Within MACE-MPA-0 (machine-learned potential), Ba2Mn2Sb2O in P63/mmc (-1% biaxial strain in the (0001) plane) is found to have a volume per atom of 28.6 Å3/atom. In experiments on unstrained Ba2Mn2Sb2O (P63/mmc), the volume is 27.50 Å³/atom (diffraction).

Within PET-OMat-S (machine-learned potential), CsLiMoS$_{4}$ in No. 216 is found to have a volume per atom of 41.2 Å3/atom.

tetragonal LaC2 in I4/mmm was studied in DFT (PBEsol), where its (ρλ)_ab equals 14.30 10⁻¹⁶ Ω m² and its ρ$_{0λ}$ along c equals 9.814 10⁻¹⁶ Ω m².

Within DFT (PBEsol), HfTaV$_{4}$ in No. 166 (-4.5% biaxial strain parallel to (11$\bar{2}$0)) (remark: doubtful) is found to have a DOS near E$_{F}$ (about ±0.4 eV) of 1.308 states/eV per atom.

BiInS$_{2}$Te in No. 44 was studied in DFT (PBE), where its electron effective mass equals 0.91 m₀.

Within SevenNet-l3i5 (machine-learned potential), MgZnSn2O6 in R3 is found to have a minimum optical phonon frequency ω$_{min}$ at the Γ point (imaginary modes negative) of 115.9 1/cm.

Within GLLB-SC, MgZnSe$_{2}$ in No. 8 is found to have an electron effective mass of 0.19 m₀.

WMoSe$_{2}$Te$_{2}$ in No. 187 was studied in MACE-MPA-0+D3(BJ) (machine-learned potential), where its compression modulus equals 61 GPa.

ZrSiCSn in Pmm2 was studied in DFT (PBEsol), where its DOS near E$_{F}$ (about ±0.2 eV) equals 0.686 states/eV per atom.

TlMnF3 in Pm-3m was studied in DFT (PBE), where its magnetization M equals 0.00 Bohr magnetons per atom.

Within rev-vdW-DF2, h-boron nitride in No. 194 (+1% biaxial strain parallel to (0001)) is found to have an a-axis lattice constant of 2.535 Å, a cell length c of 6.559 Å, a D$_{calc}$ of 2.258 g/cm³, a ⟨d$_{NN}$⟩ of 1.464 Å, a minimum first-shell coordination distance d$_{min}$ of N of 1.464 Å and a maximum distance from N to its first-shell neighbors of 1.464 Å. As measured, unstrained BN (hexagonal, P63/mmc) has a = 2.51, c = 6.69 Å (293 K) and a density of 2.27 g/cm³ (ceramic, sintered).

Within DFT (PBEsol), FePtNi3 in I4mm is found to have a magnetization M of 0.99 Bohr magnetons per atom.